First-principles data

When InAlSb2 (space group I-42d) (+1% biaxial strain in the (001) plane) is calculated with hybrid DFT (HSE06), the theoretical E_g (direct) is 1.089 eV.
We ran r²SCAN+D4+SOC on CuPt-ordered Ga₂PAs and found that its theoretical E_g (direct) is 1.398 eV. Experiment gives GaP0.5As0.5 (alloy, F-43m) a smallest direct gap of 2.04 eV (polycrystal, 1e+17 carriers per cm³, 300 K, electroreflectance).
We ran HSE06@PBE on Sr₂AlSbO₆ (space group Fm3̄m) and found that its theoretical E_g (direct) is 3.582 eV.
When Rb₃NbSe₄ (space group I4̄2m) (at 1.5 GPa) is calculated with DFT-PBE, the theoretical E_g (direct) is 1.997 eV.
When InGaAl₂Sb₄ (space group Pmm2) is calculated with GW (G0W0@PBE), the theoretical E_g (direct) is 1.117 eV.
We ran HSE06@PBE on Mg₅ZnO₆ (space group C2/m) (+3% shear strain between [001] and [010]) and found that its theoretical E_g (direct) is 5.729 eV.
When La2YScO6 (space group Pm) is calculated with HSE03, the theoretical E_g (direct) is 4.715 eV.
When tetragonal barium titanate (+0.75% biaxial strain in the (001) plane) is calculated with DFT-PBEsol, the theoretical E_g (direct) is 2.086 eV. As measured, unstrained BaTiO3 (P4mm) has a smallest direct gap of 3.05 eV (298 K, optical absorption).
We ran HSE06@PBE on Ga₃AlN₄ (space group Cm) (-3% biaxial strain in the (010) plane) and found that its theoretical E_g (direct) is 3.718 eV. Measurements on Ga3AlN4 (alloy, P63mc) find a band gap of 3.95 eV (film, 106 nm, 300 K, spectroscopic ellipsometry).
We ran DFT (LDA) on SiO2 (space group Cc) (+1.2% shear strain between [100] and [010]) and found that its theoretical E_g (direct) is 6.295 eV. Experiment gives unstrained SiO2 (P42/mnm) an optical gap of 8.75 eV (single crystal, 290 K, optical absorption threshold).
When Mg2Si (space group Fm-3m) is calculated with HSE03, the theoretical E_g (direct) is 2.424 eV. When it is measured, the smallest direct gap is 2.1 eV (fluorite, Γ15 to Γ1 transition, from optical spectra).
When Ge₄SSe₃ (space group Pmm2) is calculated with GW (G0W0@PBE), the theoretical E_g (direct) is 0.913 eV.
We ran mBJ on Sc₂Ni₂SnTe (space group R3m) (at 3 GPa) and found that its theoretical E_g (direct) is 0.823 eV.
When GeSi₂O₆ (space group C2) (+2% uniaxial strain along [100]) is calculated with HSE06@PBE, the theoretical E_g (direct) is 6.614 eV.
We ran DFT-PBE on mullite-type Bi₂Al₄O₉ (+2% uniaxial strain along [010]) and found that its theoretical E_g (direct) is 2.844 eV.
We ran GW (G0W0@PBE) on cubic BaSnO3 (space group Pm-3m) and found that its theoretical E_g (direct) is 1.783 eV. When it is measured, the smallest direct gap is 3.5 eV (single crystal, onset of direct absorption, approximate, ellipsometry).
When Ga₄P₃As (space group Cm) is calculated with hybrid DFT (HSE06), the theoretical E_g (direct) is 2.060 eV.
When Sc2AlN3 (space group P-3m1) is calculated with HSEsol, the theoretical E_g (direct) is 2.966 eV.
We ran PBE+D4 on MgZnO₂ (space group P4̄m2) (+1% biaxial strain in the (001) plane) and found that its theoretical E_g (direct) is 1.796 eV. Experimentally, MgZnO2 (alloy, P63mc) has a band gap of 4.5 eV (film).
We ran AM05 on rutile (titanium dioxide) (+1% biaxial strain in the (001) plane, other dimensions held) and found that its theoretical E_g (direct) is 1.815 eV. Measurements on unstrained TiO2 (rutile, P42/mnm) find a smallest direct gap of 3.2 eV.
We ran DFT (LDA) on wurtzite AlSb (space group P63mc) (+1.5% shear strain between [1-100] and [0001]) and found that its theoretical E_g (direct) is 0.998 eV. Measurements on unstrained AlSb (F-43m) find a smallest direct gap of 2.22 eV (300 K, optical).
When K₂BaSnO₄ (space group C2/m) (+2.4% biaxial strain in the (100) plane) is calculated with DFT-PBE, the theoretical E_g (direct) is 1.655 eV.
When fluorite zirconia is calculated with HSE06@PBE, the theoretical E_g (direct) is 5.591 eV. When ZrO2 (monoclinic, P21/c) is measured, the smallest direct gap is 5.3 eV (electron energy loss spectroscopy).
We ran WC on wurtzite cadmium telluride and found that its theoretical E_g (direct) is 0.652 eV. When CdTe (P63mc) is measured, the band gap is 1.47 eV (film, UV-Vis absorption).
When TaNbO5 (space group Pmc21) (-4.5% uniaxial strain along [100], other dimensions held) is calculated with DFT (r2SCAN), the theoretical E_g (direct) is 2.287 eV.
We ran HSE06@PBE on β-quartz beryllium fluoride and found that its theoretical E_g (direct) is 10.44 eV.
When γ-tungsten trioxide is calculated with HSE06@PBE, the theoretical E_g (direct) is 2.959 eV. Experimentally, it has a smallest direct gap of 3.5 eV (direct optical gap, photoelectrochemical).
When In₂AlN₃ (space group P3̄m1) (-2.4% uniaxial strain along [11-20]) is calculated with HSE06@PBE, the theoretical E_g (direct) is 1.830 eV.
We ran PBE0@PBE on Li₈S₃O (space group Pm3̄m) (+0.75% biaxial strain in the (001) plane) and found that its theoretical E_g (direct) is 4.698 eV.
We ran DFT-PBEsol on a two-dimensional crystal of ZrSnS₄ (+2.4% uniaxial strain in its plane, at right angles to a shortest lattice vector) and found that its theoretical E_g (direct) is 0.791 eV.
We ran PBE0 on ZnTe (zinc telluride) (-1.2% biaxial strain in the (001) plane) and found that its theoretical E_g (direct) is 2.566 eV. Measurements on unstrained ZnTe (F-43m) find a band gap of 2.39 eV (2 K).
When Ba₂HgB₂O₆ (space group R3̄m) is calculated with DFT (r2SCAN), the theoretical E_g (direct) is 2.198 eV.